DFT results

orthorhombic hafnium iridium silicide (HfIrSi) (space group Pnma) by PBEsol → density of states within about 0.4 eV of the Fermi level 0.505 states/eV per atom
Cs3RbK2BiAs (space group P3m1), 1 + 1 superlattice by PBEsol → calculated band gap 0.0 eV
LuScNi2Al4 (space group C2/m), 2 + 2 superlattice by SevenNet-l3i5 (machine-learned potential) → shear modulus (Hill average) 37.08 GPa, Young's modulus (Hill average) 98.86 GPa, Poisson's ratio (Hill average) 0.333, longitudinal speed of sound in a polycrystal 5.143 km/s, transverse speed of sound in a polycrystal 2.572 km/s, elastic Debye temperature 337.5 K
orthorhombic Ti3In intermetallic (space group Pmmn) by MS-B86bl (remark: doubtful: it includes the strain energy of another functional's geometry) → formation energy -0.2 eV/atom
monoclinic RbSScSe (space group Pm), superlattice, 1/1 stacking by HSE06 (remark: doubtful) → electron effective mass 0.68 m_e
tetragonal CuIrAl4 intermetallic (space group P4/mmm), superlattice, 1/1 stacking by HSE12s → density of states within about 0.4 eV of the Fermi level 0.343 states/eV per atom
orthorhombic NdCo2Cd intermetallic (space group Pmma) by PBEsol → magnetic moment 1.4 μB/atom
rhombohedral NbSSe (space group R3m), superlattice, 4/4 stacking by rVV10 → elastic constant C33 54.05 GPa, elastic constant C44 9.44 GPa, Poisson's ratio (Hill average) 0.288
orthorhombic CaHLi2P (space group Cmcm) by LDA → calculated band gap 1.1 eV
C15 TaV2 (space group Fd-3m) by PET-MAD-S 1.6 (machine-learned potential) → shear modulus (Hill average) 78.61 GPa, Young's modulus (Hill average) 204.5 GPa, elastic constant C11 293.1 GPa, elastic constant C12 110.1 GPa, elastic constant C44 71.02 GPa, Poisson's ratio (Hill average) 0.301 [experiment: shear modulus = 47.8 GPa (10 K, resonant ultrasound spectroscopy), Poisson's ratio = 0.375 (300 K, resonant ultrasound spectroscopy); TaV2 (alloy, Im-3m): Young's modulus = 143.8 GPa (295 K, resonant ultrasound spectroscopy)]
monoclinic CdHgMg4S2SeTe3 (space group Cm), superlattice, 2/2 stacking by r2SCAN → volume 29 Å³/atom
tetragonal Co6AlGa intermetallic (space group P4/nmm), superlattice, 2/2 stacking by MS-PBEl (remark: doubtful: it includes the strain energy of another functional's geometry) → formation energy -0.2 eV/atom